DFT results

Pb1 S4 Sn3 (Pm$\bar{3}$m) / LDA / energy of formation: -0.50 eV/atom
Au7 Cs2 Rb2 Sn2 (R3m) / PET-OMat-S (machine-learned potential) / bulk modulus: 32 GPa
NiBr2 (R-3m) / PBE+D3(BJ) / calculated widest gap near the Fermi level: 0.588 eV / calculated gap between filled and empty levels: 0.588 eV; vs measured: band gap = 3.5 eV (single crystal, 100 K, photoconductivity)
CsCl-type LaZn (Pm$\bar{3}$m) / GGA-PBE / lattice constant a: 3.758 Å / density: 6.389 g/cm³ / mean distance to the nearest neighbour: 3.255 Å / mean distance from Zn to its 8 nearest neighbours: 3.255 Å; vs measured: a = 3.76 Å (B2)
Sc2CuAg (Fm-3m) / PW91 (remark: doubtful: it includes the strain energy of another functional's geometry) / energy of mixing from ScAg and ScCu in the Pm-3m structure: 24.49 meV/atom
HfTiGe2Si2 (F222), (110) surface, 8.6 Å film / GGA-PBEsol / mean distance to the nearest neighbour: 2.551 Å / distance between the film's outermost nuclei: 7.840 Å / shortest distance between two atoms: 2.433 Å
LaMn2Si2 (I4/mmm), (101) surface, 3.7 Å film / BLYP (remark: doubtful: it includes the strain energy of another functional's geometry) / surface energy: 1.23 J/m2
WMoSi4, (010) film, about 8 Å thick ({001} on the underlying tetragonal axes), with As for the outermost Si / PW91 (remark: doubtful) / work function: 4.81 eV
MgGeN2 (P3m1) / PET-MAD-S 1.6 (machine-learned potential) / elastic constant C44: 66.20 GPa / Poisson's ratio (Hill average): 0.246 / longitudinal speed of sound in a polycrystal: 7.566 km/s / transverse speed of sound in a polycrystal: 4.393 km/s / elastic Debye temperature: 634.6 K
Mg2 O8 Sn3 (P6$_{3}$mc) / mBJ / calculated widest gap near the Fermi level: 4.148 eV / calculated gap between filled and empty levels: 4.148 eV
Au5 Ba1 (P6/mmm), neutral C at an interstitial site (C$_\text{i}$), 36-atom cell / r²SCAN / density of states within about 0.4 eV of the Fermi level: 0.354 states/eV per atom
Al4 As1 Sb3 (P$\bar{4}$3m) / PET-OMat-S+D3(BJ) (machine-learned potential) / energy of formation: -0.13 eV/atom
Sc2Ta2GaAs (F222), neutral Sc-on-Ga antisite, 36-atom cell, from the pure elements / r²SCAN+D3(BJ) (remark: doubtful: it includes the strain energy of another functional's geometry) / defect formation energy: 2.59 eV
Ge1 O4 Si1 (Cmmm), neutral Ge monovacancy (V$_\text{Ge}$), 24-atom cell, from the pure elements / SCAN (remark: doubtful: it includes the strain energy of another functional's geometry) / defect formation energy: 11.61 eV
Ge2 Si1 Sn1 (C2/m), (0 0 1) slab, 21.3 Å film, hydrogen-capped / GGA-PBE / electron affinity: 4.18 eV
Al1 B3 Ga4 N8 (Pmm2), Ga-site Cd (Cd$_\text{Ga}$) (site 2 of 3), 1 in 8 / GGA-PBE / lattice constant a: 2.939 Å / lattice constant b: 5.906 Å / lattice constant c: 8.733 Å / mean distance from the doped site to its 4 nearest neighbours: 2.112 Å / change in volume per atom: 2.500 %
MnZnO2 (P1), neutral Zn vacancy (site 2 of 2), 32-atom cell / revPBE (remark: doubtful: the moment doesn't fit the electron count, so bands are partly filled on this k-mesh) / calculated widest gap near the Fermi level: 0.230 eV / calculated gap between filled and empty levels: 0.000 eV
L10 NiFe (P4/mmm), (1 1 0) slab, 7.0 Å film / GGA-PBE (remark: doubtful: it includes the strain energy of another functional's geometry) / surface energy: 2.63 J/m2
Co1 Si2, (110) film, about 10 Å thick / GGA-PBEsol / density of states within about 0.2 eV of the Fermi level: 0.482 states/eV per atom
Cr1 Ni1 Se2 (P$\bar{3}$m1), Se-site N (N$_\text{Se}$), 1 in 18 / GGA-PBEsol / lattice constant a: 3.580 Å / lattice constant c: 5.505 Å / mean distance from the doped site to its 6 nearest neighbours: 2.352 Å / change in volume per atom: -1.571 %
Fe1 Li1 P1 (P4/nmm), (1 0 0) slab, 3.7 Å film / GGA-PBEsol (remark: doubtful) / surface energy: 1.81 J/m2
rock-salt CsCl, (0 0 1) slab, 3.5 Å film / CHGNet 0.3.0 (machine-learned potential) / surface energy: 0.09 J/m2
SnGe4STe4 (R3m) / LDA / calculated widest gap near the Fermi level: 0.451 eV / calculated gap between filled and empty levels: 0.451 eV
zinc-blende ZnTe / HSE06 / calculated band gap: 2.31 eV; vs measured: band gap = 2.26 eV (bulk)
Ge3Si3N8 (Pm), Ga substituting for Si (site 2 of 3), 1 in 6 / LDA / lattice constant a: 7.837 Å / lattice constant b: 2.997 Å / lattice constant c: 7.894 Å / mean distance from the doped site to its 4 nearest neighbours: 1.855 Å / change in volume per atom: 2.225 %
Bi1 Sb1 Se1 Te2 (R3m), sheet, 3 layers / PBE+D4 / calculated smallest direct gap: 0.297 eV
Nb1 O4 V1 (P2$_{1}$/c), (0 1 0) slab, 4.7 Å film / r²SCAN+D3(BJ) / electron affinity: 4.87 eV
Lu2 Nb1 O8 Ta1 (P2), O-site N (N$_\text{O}$) (site 1 of 4), 1 in 16 / GGA-PBE / substitution energy: 5.20 eV
Pb1 Si5 (C2/m), (1 1 0) slab, 11.6 Å film / HSE06 / work function: 5.10 eV
S3 Sb4 Te3 (C2/m), (0 1 0) slab, 8.1 Å film / HSE06 / electron affinity: 3.89 eV
Fe3 Ga1, (111) film, about 8 Å thick, with Mn for the outermost Fe / r²SCAN+rVV10 / work function: 4.48 eV
2H-CuInO$_{2}$ (P6$_{3}$/mmc), (11$\bar{2}$0) slab, 6.6 Å film / r²SCAN+D3(BJ) (remark: doubtful: it includes the strain energy of another functional's geometry) / surface energy: 1.20 J/m2